Q: What does SCAN+rVV10 give for Sb2TeSeBr2 (Pm)?
A: The volume per atom is 32 Å^3/atom.

Task: estimate the SevenNet-0+D3(BJ) (machine-learned potential) result for LiNbO3-type MgTiO3 (R3c).
Answer: volume per atom 10 Å^3/atom
Experimentally, MgTiO3 (R-3) has a volume of 10.26 Å³/atom (diffraction).

Task: estimate the WC result for CdHgMg4S4Se2 (Pm).
Answer: volume per atom 25 Å^3/atom

Task: estimate the DFT-r2SCAN result for TaPd6Zn (P4/mmm).
Answer: volume per atom 15 Å^3/atom

Q: What does DFT-PBEsol give for Co2NiCuAl4 (P4mm)?
A: The volume per atom is 12 Å^3/atom.

Task: estimate the SevenNet-l3i5 (machine-learned potential) result for Nb6Mo2CoNi3Cu4 (Fmm2) (remark: doubtful: it relaxed to a cell whose proportions differ from the given one's by over 8%).
Answer: volume per atom 14 Å^3/atom

Task: estimate the rVV10 result for ordered InSbSe1.5Te1.5 (C2/m).
Answer: volume per atom 30 Å^3/atom

Task: estimate the EAM (force field) result for Pd5Ag3 (Cmmm).
Answer: volume per atom 15 Å^3/atom

Task: estimate the PET-MAD-S 1.6 (machine-learned potential) result for fluorite-type PtSn2.
Answer: volume per atom 23 Å^3/atom
In the lab, it shows a volume of 22.19 Å³/atom (diffraction).

Task: estimate the DFT-HSE06 result for Na10AsPO8Te2 (P-4m2).
Answer: volume per atom 20 Å^3/atom

Q: What does r²SCAN+D3(BJ) give for ScIn2S4 (C2/m)?
A: The volume per atom is 24 Å^3/atom.

Q: What does r²SCAN+D3(BJ)-ATM give for Pd2P (Fm-3m)?
A: The volume per atom is 15 Å^3/atom.